First-principles data

Compound  Space group  System  Functional  Remark  Result  measured
27R-silicon carbide  -  electrons in the conduction band  HSE06 with spin–orbit coupling  -  maximum PF/τ at 600 K with a Seebeck coefficient of at least 100 μV/K in magnitude 17 ×10¹⁰ W/(m K² s); maximum PF/τ at 900 K with a Seebeck coefficient of at least 100 μV/K in magnitude 28 ×10¹⁰ W/(m K² s)  -
Sc6MoO12  R-3  interstitial Sc  DD-RSH-CAM  further charges may be stable  trap level Et − Ev (+1/+2) 3.35 eV; trap depth Ec − Et (+1/+2) 1.30 eV  -
La2AuAl3  P6_3/mmc  197Au Mössbauer resonance  r²SCAN  -  QS(Au) -0.02 mm/s; principal EFG component Vzz at the Au site -0.159 ×10²¹ V/m²; gold electric field gradient (EFG) asymmetry parameter 0.00  -
LiAlVF6  P-31c  -  r²SCAN with spin–orbit coupling  -  magneto-crystalline anisotropy energy density K_MCA 0.032 MJ/m³; E_MCA 0.019 meV per magnetic atom  -
Li4Ca(BO3)2  Pnnm  electrons  r²SCAN with spin–orbit coupling  -  Seebeck coefficient at 300 K and a carrier concentration of 1e+21 cm⁻³ -22 uV/K  -
CaAl2SiO4(OH)4  I4_1/a  at 300 K  r²SCAN  -  lattice thermal conductivity κL for 100 nm grains 5.5 W/m-K; heat-capacity-weighted anharmonic linewidth (% of frequency) 1.7  -
rhombohedral LaAlO3  R-3c  F on O's site next to a vacancy of Al  HSE06  a level of F_O–v_Al may be missing  binding energy of the complex (EF at midgap, positive = bound) 1.16 eV; binding energy of the complex (EF at the CBM, positive = bound) 1.16 eV  -
tetragonal CsAuI3 perovskite  I4/mmm  on the r2SCAN+rVV10 structure  r²SCAN+DMFT at 600 K, paramagnetic  -  calculated band gap 0.60 eV  band gap 1.31 eV (mixed-valence double perovskite, direct)
HfFeRuSi  F-43m  -  r²SCAN  -  electron polaron mass 1.2 m₀  -
Ca4Ru6O19  I23  -  r²SCAN  -  Weiss temperature -788 K  -
BaV2TeO8  P2_1/c  La replacing Ba, in the growth that favours it most  r²SCAN with HSE06 band edges  further charges may be stable  midgap formation energy 0.89 eV  -
Zr2Pd3Au  P4mm  -  r²SCAN  -  principal EFG component Vzz at the Au site -18.0 ×10²¹ V/m²; gold electric field gradient (EFG) asymmetry parameter 0.00; size of the Au NMR quadrupolar coupling CQ 238 MHz; highest nuclear quadrupole resonance frequency of gold 119 MHz  -
ScIrPtGa  Pmmm  -  r²SCAN  -  size of the Ir NMR quadrupolar coupling CQ 258 MHz; highest nuclear quadrupole resonance frequency of iridium 132 MHz; principal EFG component Vzz at the Pt site 17.6 ×10²¹ V/m²; platinum electric field gradient (EFG) asymmetry parameter 0.53  -
HfRh2Au  P4/mmm  -  r²SCAN  -  principal EFG component Vzz at the Au site -7.97 ×10²¹ V/m²; gold electric field gradient (EFG) asymmetry parameter 0.00; size of the Au NMR quadrupolar coupling CQ 105 MHz; highest nuclear quadrupole resonance frequency of gold 52.7 MHz  -
CaCrCoP2  I-4m2  -  r²SCAN with spin–orbit coupling  -  magneto-crystalline anisotropy energy density K_MCA 0.29 MJ/m³; E_MCA 0.072 meV per magnetic atom  -
Rb2LaUSe4  P2/m  -  r²SCAN+rVV10 shifted to the HSE06 gap  -  RI (long-wavelength limit) 2.41; index of refraction at 589 nm 2.08; long-wavelength Δn 0.379; birefringence Δn at 589 nm 0.261; direct absorption onset at α = 1 μm⁻¹ 1.18 eV  -
Hf(0001)/NaCl(001)  -  -  r²SCAN+rVV10  -  interfacial distance 3.07 Å  -
rutile tin dioxide  -  Nb replacing Sn, in the growth that favours it most  r²SCAN with HSE06 band edges  further charges may be stable  midgap formation energy -1.21 eV  -
LaGdOs2P2O2  P4mm  189Os Mössbauer resonance  r²SCAN  -  eQV_zz(Os) 16.43 mm/s; principal EFG component Vzz at the Os site 23.1 ×10²¹ V/m²; osmium electric field gradient (EFG) asymmetry parameter 0.04  -
rhombohedral beta-copper(I) thiocyanate  -  -  GW (G0W0 from r²SCAN)  -  calculated band gap 3.90 eV  band gap 3.6 eV (beta, hexagonal (rhombohedral), powder, UV-visible absorption)
TiNi14Zn  P4/mmm  -  r²SCAN with spin–orbit coupling  -  magneto-crystalline anisotropy energy density K_MCA -0.029 MJ/m³; E_MCA -0.0026 meV per magnetic atom  -
YPt3Cu2  P6/mmm  -  r²SCAN  -  principal EFG component Vzz at the Pt site -29.2 ×10²¹ V/m²; platinum electric field gradient (EFG) asymmetry parameter 0.33  -
Mn5Ru  Cmmm  -  r²SCAN with spin–orbit coupling  -  μ_orb of Ru (spins ∥ b) 0.005 Bohr magnetons; Ru orbital magnetic moment (spin quantization axis along a) -0.002 Bohr magnetons  -
SrMn3O6  Cc  -  r²SCAN  -  Weiss temperature 39 K  -